Calculated properties

## CuAuAgIn (P4/mmm), 1 + 1 superlattice
DFT (PBEsol) results
mean atomic volume: 16 Å^3/atom

## WCrN2 (P63/mmc)
DFT (PBEsol) results
mean atomic volume: 9 Å^3/atom

## Pd₄Sr₂As₂SbP (P4mm, No. 99), 2 + 2 superlattice
DFT (PBE) results
mean atomic volume: 21 Å^3/atom

## cubic perovskite HgCsF₃ (Pm3̄m, No. 221)
DFT (PBEsol) results
mean atomic volume: 19 Å^3/atom
experimental value: volume 19.09 Å³/atom (diffraction)

## In2AlGaP4 (P-4m2), 2 + 2 superlattice
GFN1-xTB (tight binding) results
mean atomic volume: 24 Å^3/atom

## Mo₄WTa (Cmme, No. 67), 2 + 2 superlattice
DFT (PBEsol) results
mean atomic volume: 16 Å^3/atom

## SiGeC₆ (P4̄m2, No. 115), 1 + 1 superlattice
PET-MAD-S 1.6 (machine-learned potential) results
mean atomic volume: 8 Å^3/atom

## NbWRe (Cmmm), 1 + 1 superlattice
r2SCAN meta-GGA results
mean atomic volume: 16 Å^3/atom

## CsCl-type cesium bromide
DFT (PBE) results
mean atomic volume: 42 Å^3/atom

## ZnHgSeS (P3m1, No. 156)
Stillinger-Weber (force field) results
mean atomic volume: 24 Å^3/atom

## Pb5SnSe6 (C2/m)
r2SCAN meta-GGA results
mean atomic volume: 29 Å^3/atom

## PbAg (P4/mmm, No. 123), 1 + 1 superlattice
SCAN results
mean atomic volume: 23 Å^3/atom